DFT results

LaNdB4C4 (P4/m, #83) was studied in PBEsol, where its formation energy equals -0.48 eV per atom.
Within PET-OMat-S (machine-learned potential), Ni4AgPdSn2 (R3m, #160) is found to have a volume of 14.7 Å³ per atom.
Within PBE, C54 TiGe2 (Fddd) is found to have an energy relative to the Immm structure of -148.7 meV/atom.
Li2LuCl5 (I4/m) (-2.25% uniaxial strain along [110]) was studied in LDA, where its energy relative to the unstrained cell equals 1.156 meV/atom and its uniaxial stress, positive in tension equals -0.707 GPa.
Within MACE-MPA-0 (machine-learned potential), RuNi2Si (Fm-3m, #225) is found to have a lowest optical phonon at the zone centre (negative if imaginary) of 143.4 cm⁻¹.
YAH (yttrium orthoaluminate) was studied in PBE (remark: doubtful), where its energy relative to the Pm-3m structure equals -76.29 meV/atom.
Within PET-OMat-S (machine-learned potential), PtZn3Se3Te (P4/mmm, #123) is found to have a lowest optical phonon at the zone centre (negative if imaginary) of -44.49 cm⁻¹.
Within GFN1-xTB (tight binding), delta-titanium nitride is found to have a volume of 9.2 Å³ per atom. Experiment gives it a volume of 9.51 Å³/atom (diffraction).
La2O3 (lanthanum oxide) (P6/mmm, #191) (starting from the P321 structure) was studied in MACE-MPA-0 (machine-learned potential), where its energy relative to the Ia-3 structure equals 265.2 meV/atom.
Within AM05, YScTa2O8 (P2, #3) is found to have a hole mass (harmonic mean over directions) of 2.432 m_e.
Pb3ZrNb2O9 (P4/mmm, #123) (-2% isotropic strain within the (001) plane) was studied in PBEsol, where its computed band gap equals 0.00 eV.
Within PW91, a sheet of ZrPtSe4 is found to have an electron affinity of 4.74 eV.
Within GW (G0W0@PBE), cubic SrZrO3 (Pm-3m) (at 1.5 GPa) is found to have a computed smallest direct gap of 5.275 eV.
SnGeS2 (Pmn21, #31) (shear strain of +5.4% between the [001] and [100] directions) was studied in rev-vdW-DF2 (remark: doubtful: the k-points may have missed a band edge, or a crossing of bands), where its computed band gap equals 0.75 eV.
Within PBE+U, Sr3FeGe2O8 (C2/c, #15) is found to have a volume of 14.2 Å³ per atom.
Ca2TaTiO6 (Fm-3m) (on the lattice of Sr2TaTiO6) was studied in r²SCAN, where its computed band gap equals 0.00 eV.
ZrSnSe4 (P-3m1, #164) (under biaxial strain of +2% in the (0001) plane, other dimensions fixed) was studied in PBE0, where its computed smallest direct gap equals 2.469 eV.
EuCu4Cd2In2 (P63/mmc, #194) was studied in PBE+U, where its volume equals 20.9 Å³ per atom.
Within r²SCAN, MgZnW2O8 (P2, #3) (+3% isotropic strain within the (001) plane) is found to have a hole mass (harmonic mean over directions) of 2.627 m_e.
Nb7V (P2/m) (+2.4% uniaxial strain along [010], other dimensions held) was studied in GFN1-xTB (tight binding), where its energy relative to the unstrained cell equals 6.258 meV/atom and its uniaxial stress, positive in tension equals 3.563 GPa.
Si8Ge7C (F-43m, #216) (+2% isotropic strain within the (001) plane) was studied in PET-MAD-S 1.6 (machine-learned potential), where its energy relative to the unstrained cell equals 7.112 meV/atom and its mean in-plane stress, positive in tension equals 2.819 GPa.
Within PBE+D3(BJ), WS2 (tungsten disulfide) (P63/mmc, #194) (under biaxial strain of +4.5% in the (0001) plane, other dimensions fixed) is found to have a lowest optical phonon at the zone centre (negative if imaginary) of 22.37 cm⁻¹ and a mean electronic relative permittivity of 12.11. In experiments on unstrained WS2 (3R, R3m), the electronic permittivity is 19 (in the basal plane, 298 K, derived from reflectance at 0.83 um).
Within HSE06@PBE, a 2D sheet of ZrSnN2Cl2 (in-plane ε_xx = ε_yy = -1%) is found to have an electron affinity of 5.10 eV.
Within LDA, Cs2Nb2I3Br3 (Amm2, #38) (-0.5% isotropic strain within the (001) plane) is found to have a longest distance from Br to its first shell of neighbours of 2.740 Å and a strain normal to the (001) plane of 0.540 %.